Q: What does HSE03 give for orthorhombic Sc8SnGe3N2 [Amm2, no. 38] (remark: doubtful: it includes the strain energy of another functional's geometry)?
A: The ΔH_mix relative to Sc4Sn2N (I4/mmm) and Sc4Ge2N (I4/mmm) is 12.20 meV atom⁻¹.

Q: What does DFT (PBEsol) give for M'-GdTaO4?
A: The a-axis length is 5.149 Å, the lattice parameter b is 5.474 Å, the cell parameter along the c axis is 5.331 Å and the interaxial angle β in the conventional cell is 96.95 deg.
When it is measured, a = 5.17 Å (on the paper's own axes).

Task: estimate the WC result for the (111) surface of Pd6Zn2B [Fm-3m] (18.3 Å film) (remark: doubtful: it includes the strain energy of another functional's geometry).
Answer: E_surf 1.60 J/m²

Q: What does vdW-DF-cx give for a Sn atom occupying a vanadium lattice site (Sn_V) in rutile VO2 (1 in 8) (remark: doubtful: it includes the strain energy of another functional's geometry)?
A: The ΔE_sub is 3.54 eV.

Q: What does DFT (PBEsol) give for a Pb atom occupying a Sn lattice site (Pb_Sn) (site 2 of 3) in monoclinic ordered Sn0.1875Si0.8125 [Pm, no. 6] (1 in 6)?
A: The ΔE_sub is 0.77 eV.

Task: estimate the r2SCAN meta-GGA result for fluorite-type PtGa2 (remark: doubtful).
Answer: mean density of states in a window of roughly ±0.4 eV centred on EF 0.324 states/eV per atom

Q: What does r²SCAN+D3(BJ) give for neutral Ti on the Pt site (Ti_Pt) (site 1 of 2) in trigonal TiSnPt2Se8 [P3m1, no. 156] (36-atom cell, from the pure elements)?
A: The ΔEf is -1.79 eV.

Q: What does DFT (PBEsol) give for the (100) surface of MnAu2Ag [I-4m2] (6.0 Å film) (remark: doubtful)?
A: The spin polarization near EF is -28.33 %.